Simulation summary

crystal  symmetry  case  theory  cell volume per atom [A^3/atom]  measured
monoclinic Hf2Zr2CN3  C2/m  2/2 SL  r2SCAN  12  -
cubic Y3AlC  Pm-3m  -  PBEsol  23  -
orthorhombic MoB4  Immm  -  r2SCAN  8  -
CoNiAgCuSn4  Pm  2 + 2 superlattice  PBEsol  18  -
TiTaRu2  P4/mmm  -  MACE-MPA-0 (machine-learned potential)  15  -
orthorhombic ordered PtGe0.5Si0.5  Pmc21  -  PET-OMAD-S (machine-learned potential)  16  -
trigonal In2Ga2P2SbAs  P3m1  2/2 SL  PBE  27  -
trigonal Ga2AlInN2As2  P3m1  1/1 SL  PBE  18  -
wurtzite GaN  P63mc  -  RPBE  12  volume = 11.52 Å³/atom (diffraction)
tetragonal Zn4S2TeSe  I-42m  -  Stillinger-Weber (force field)  23  -
tetragonal Mn2Fe2CoNi  P4mm  1/1 SL  MEAM (force field)  12  -
Au  Fm-3m  -  WC  17  volume = 16.88 Å³/atom (293 K, diffraction)
trigonal Al2GaP3  P3m1  -  GFN1-xTB (tight binding)  22  -
AlGaN2  Pmc21  3 + 3 superlattice  PBE  11  -
TaTiRu2Rh2Co2  Pmmm  2 + 2 superlattice  PBEsol  13  -
rhombohedral Nb4CNO2  R-3m  1/1 SL  PBEsol  11  -
trigonal YAl2SiGe  P-3m1  2/2 SL  PBEsol  20  -
orthorhombic Ta2Nb2C2TeS  Pmm2  1/1 SL  PET-OMAD-S (machine-learned potential)  15  -
tetragonal ordered GaP0.5Sb0.5  P-4m2  -  PBE  25  -
MnFe2Co  Pmmm  -  PBE  11  -
orthorhombic AlW2  Fmmm  -  PBEsol  15  -
orthorhombic PdFePtNi  Pmmm  -  EAM (force field)  13  -
HfTiV2C2N2  P4/mmm  1 + 1 superlattice  PET-OMat-S (machine-learned potential)  10  -
Rb2Au6P2IBr  P3m1  2 + 2 superlattice  SevenNet-l3i5 (machine-learned potential)  33  -